{"formula": "Cd₂ZnS₂Se", "sg": "I4̄m2, #119", "xc": "DFT-PBEsol", "volume per atom [Å3/atom]": 23.9}
{"formula": "D022 TaPd₃", "xc": "SevenNet-0 (machine-learned potential)", "volume per atom [Å3/atom]": 15.6, "experiment": "volume 15.01 Å³/atom (diffraction)"}
{"formula": "Nb2S3Se", "sg": "P3m1", "case": "neutral Se vacancy (site 2 of 2), 36-atom cell, from the pure elements", "xc": "PBE+D3(BJ)", "energy of formation [eV]": 2.29}
{"formula": "TiHfCN", "sg": "R3m, #160", "case": "neutral titanium-site vacancy, 28-atom cell", "xc": "AM05", "D(E) averaged from about 0.4 eV below to about 0.4 eV above EF [states/eV per atom]": 0.206}